DFT results

| crystal | space group | system | functional | remark | result | measured |
|---|---|---|---|---|---|---|
| Au₇Sn₂C | #64 | - | DFT-r2SCAN | - | ΔHf 0.0 eV/atom | - |
| In₉B | #11 | - | DFT-r2SCAN | - | calculated band gap 0.0 eV | - |
| NbPTe₃Se | #1 | - | r²SCAN+rVV10 | the magnetic order is undecided | largest local moment 0.44 Bohr magnetons; saturation magnetisation μ_0M_s 0.05 T; magnitude of the spin polarisation P at the Fermi energy 16 %; ferromagnetic stabilization energy relative to the lowest competing magnetic order 0.0 meV per magnetic atom | - |
| cuprite Cu₂O | - | NM calculation | r²SCAN+rVV10 | - | cell volume per atom 13 A^3/atom | Cu2O (Pn-3m): volume 12.96 Å³/atom (diffraction) |
| Ti₂Fe₂RhSn | #164 | - | DFT-r2SCAN | - | mass per unit volume 8.28 g/cm³; E_hull (compound itself excluded from the hull) 102 meV/atom; atomization energy per atom 4.93 eV/atom; density of states at the Fermi level 0.34 per eV per atom | - |
| YMgScZrO₆ | #146 | - | DFT-r2SCAN | - | net magnetization 0.0 Bohr magnetons per atom | - |
| Th₂Fe₃Pd₁₅ | #123 | (001) surface plane | DFT-r2SCAN | - | γ_surf 1.6 J/m2 | - |
| paraguanajuatite (Bi₂Se₃) | - | - | r²SCAN+D4 | - | cell volume per atom 29 A^3/atom | volume 28.38 Å³/atom (diffraction) |
| CaCdO2 | P4/mmm | (001) surface | DFT-r2SCAN | - | γ_surf 0.8 J/m2 | - |
| La2Mg3N4 | P-3m1 | - | DFT-r2SCAN | - | ΔHf -1.1 eV/atom | - |
| Ba4Tc3O12 | R-3m | (0001) surface | DFT-PBEsol | - | γ_surf 0.5 J/m2 | - |
| Ni2AlO4 | Fd-3m | - | r²SCAN+U | - | largest local moment 1.49 Bohr magnetons; saturation magnetisation μ_0M_s 0.52 T; magnitude of the spin polarisation P at the Fermi energy 100 %; ferromagnetic stabilization energy relative to the lowest competing magnetic order 24 meV per magnetic atom | - |
| BaSrCu2S3 | P21 | - | DFT-HSE06 | - | calculated band gap 1.8 eV | - |
| CuB2O4 | I-42d | - | a test of r²SCAN+U+rVV10's magnetic order (no splitting calculated) | not an altermagnet, but too close in energy to one to be ranked | HSE06-calculated average altermagnetic (AM) splitting of opposite-spin bands 0.000 eV | - |
| CoIr₂S₅ | #15 | - | r²SCAN+rVV10 | - | ΔHf -0.5 eV/atom | - |
| ScN | #194 | - | DFT-r2SCAN | - | mass per unit volume 4.29 g/cm³; atomization energy per atom 6.46 eV/atom | ScN (cubic, Fm-3m): density 4.21 g/cm³ (theoretical density); ScN (rock-salt, Fm-3m): cohesive energy 6.7 eV per atom |
| FeGaB | #62 | - | DFT-r2SCAN | - | mass per unit volume 7.43 g/cm³; E_hull (compound itself excluded from the hull) 352 meV/atom; atomization energy per atom 4.39 eV/atom; density of states at the Fermi level 0.50 per eV per atom | - |
| Ag₂ZnSnS₃ | #8 | - | r²SCAN+rVV10 | - | calculated minimum direct energy gap 1.11 eV | - |
| Tm₄OsTe | #62 | - | DFT-r2SCAN | - | compression modulus 64 GPa | - |
| In₂Ge₂Te₅ | #1 | - | r²SCAN+rVV10 | - | ΔHf -0.2 eV/atom | - |
| Ba2WS5 | I4/mcm | - | DFT-r2SCAN | - | ΔHf -1.3 eV/atom | - |
| Mn₂Fe₃Ge₃ | #63 | (001) surface plane | DFT-r2SCAN | - | work function Φ 4.1 eV | - |
| Li6Ir2O7 | C2/m | - | DFT-r2SCAN | - | calculated band gap 0.9 eV | - |
| Li₄NbO₅ | #2 | - | DFT-r2SCAN | - | E_hull (compound itself excluded from the hull) 95 meV/atom | - |
| CuFeSe₂ | #122 | - | DFT-r2SCAN | - | modulus of rigidity (G) 21 GPa; Young's modulus of elasticity 58 GPa | - |
| In₂GaTe₄Br | #5 | - | r²SCAN+rVV10 | - | compression modulus 20 GPa | - |
| Sc₃AlCrN₅ | #8 | - | DFT-r2SCAN | - | ΔHf -1.8 eV/atom | - |
| CuScO | #166 | - | DFT-r2SCAN | - | mass per unit volume 4.84 g/cm³; E_hull (compound itself excluded from the hull) 332 meV/atom; atomization energy per atom 5.50 eV/atom; density of states at the Fermi level 0.15 per eV per atom | - |
| Sb₃SeS₃ | #2 | - | r²SCAN+rVV10 | - | mass per unit volume 4.64 g/cm³; E_hull (compound itself excluded from the hull) 97 meV/atom; atomization energy per atom 3.10 eV/atom; density of states at the Fermi level 0.16 per eV per atom | - |
| VN | #194 | (10-12) surface plane | DFT-r2SCAN | - | work function Φ 3.8 eV | VN (Fm-3m): work function 2.75 eV (thermionic emission) |
| YCu5S4 | P-1 | - | r²SCAN+rVV10 | - | mass per unit volume 5.39 g/cm³; E_hull (compound itself excluded from the hull) 39 meV/atom; atomization energy per atom 4.48 eV/atom | - |
| Mg₄In₁₄Sb₁₇ | #156 | - | r²SCAN+rVV10 | - | cell volume per atom 33 A^3/atom | - |